* GdSiCl (space group P-3m1): r²SCAN+rVV10 volume per atom 23.1 A^3/atom
* Sc6GeTe5(10-1) surface (space group C2/m): r²SCAN+rVV10 work function 3.49 eV
* Ga8As7P (space group F-43m): the study of doping limits (r²SCAN, against HSE06's band edges) n-type doping limit (E_CBM − EF) -0.23 eV, p-type pinning energy relative to the VBM -0.79 eV
* Cd2GeSiP4 (space group I-4): DFT-HSE06 computed band gap 2.08 eV
* tetragonal Ruddlesden-Popper Sr3Hf2O7: HSE06 with spin-orbit coupling where it matters, at 300 K n-type DOS effective mass md* at the HSE06 level 0.90 mₑ
* CaCuSn3 (space group Cmmm): DFT-r2SCAN volume per atom 25.0 A^3/atom
* Mg2Ga2O5 (space group Ima2): r²SCAN+rVV10 electron effective mass 0.33 mₑ
* SmTaO4 (space group C2/c): DFT-HSE06 density 8.52 g/cc, formation energy with respect to competing phases 6 meV per atom; vs measured: density = 8.55 g/cm³ (X-ray diffraction)
* Li2CaAg2 (space group P4/mmm): DFT-r2SCAN net spin moment 0.00 Bohr magnetons per atom
* Li3GaSiO5 (space group Pna21): DFT-r2SCAN formation enthalpy -2.54 eV/atom
* Mg2RhCu3 (space group R-3m): r²SCAN+rVV10 volume per atom 14.3 A^3/atom
* Zr2Co2Zn (space group P4/mbm), (001) surface: DFT-r2SCAN γ_surf 1.81 J/m^2
* UNiGe(101) surface (space group Pnma): DFT-r2SCAN (remark: on (101), next to U) r2SCAN energy of H2O fragments coadsorbed on neighboring sites -1.33 eV
* ZrVW (space group Imma): DFT-r2SCAN elongation of the Wulff shape 1.02, degree of flatness of the equilibrium particle shape 1.01, Wulff area fraction of the main facet family 29 %, weighted surface energy of the Wulff shape 2.546 J/m^2, formation energy of a 5-nanometer particle 0.276 eV/atom, Wulff shape sphericity Ψ 0.97
* Bi2InTe4 (space group R-3m), (0001) surface: r²SCAN+rVV10 work function 4.77 eV
* HfVB4 (space group P6/mmm): DFT-PBEsol formation enthalpy -0.90 eV/atom
* CsPtGe (space group P63/mmc): DFT-r2SCAN net spin moment 0.00 Bohr magnetons per atom
* Ti3Se4 (space group C2/m): r²SCAN+rVV10 volume per atom 19.8 A^3/atom
* AgCuHgSnSe4 (space group I-4): DFT-HSE06 computed minimum vertical gap between the valence and conduction bands 0.37 eV, computed band-gap energy (incl. SOC) 0.31 eV
* Sc4ZrN4 (space group I4/m): DFT-HSE06 computed band gap 0.00 eV
* TaNiTe5 (space group Cmcm): r²SCAN+rVV10 net spin moment 0.00 Bohr magnetons per atom
* EuZn2Sb2(0001) surface (space group P-3m1): r²SCAN+rVV10 work function 4.34 eV
* Sc3Si(120) surface (space group P42/n): DFT-r2SCAN γ_surf 1.32 J/m^2
* SbB3O6 (space group C2): DFT-HSE06 computed minimum vertical gap between the valence and conduction bands 5.83 eV
* TbRh2Si2 (space group I4/mmm): DFT-r2SCAN (remark: 4f moments left out) net spin moment 0.00 Bohr magnetons per atom; vs measured: saturation moment per atom = 1.81 μB (single crystal, in a saturating field, 4.2 K, extraction magnetometry)
* Ca4HfN4 (space group P-1): DFT-HSE06 computed minimum vertical gap between the valence and conduction bands 2.27 eV, computed band-gap energy (incl. SOC) 2.14 eV, density 4.34 g/cc, formation energy with respect to competing phases -13 meV per atom
* TmAl (space group Cmcm): DFT-HSE06 (remark: 4f levels left out) computed band gap 0.00 eV
* ScTi5N6 (space group C2/m), (10-1) surface: DFT-r2SCAN γ_surf 1.48 J/m^2
* Mo2Ga2C (space group P-3m1): DFT-r2SCAN computed band gap 0.00 eV; vs measured: Mo2Ga2C (P63/mmc): band gap = 0 eV (metallic, no gap)
* Ac2BiTe (space group Pmmn): DFT-r2SCAN elastic shear modulus 26 GPa, Young's modulus (Y) 68 GPa
* ErAgPb(10-11) surface (space group P-62m): DFT-r2SCAN γ_surf 1.01 J/m^2
* columbite-type ZnV2O6: r²SCAN+U volume per atom 10.0 A^3/atom; vs measured: ZnV2O6 (C2): volume = 11.07 Å³/atom (diffraction)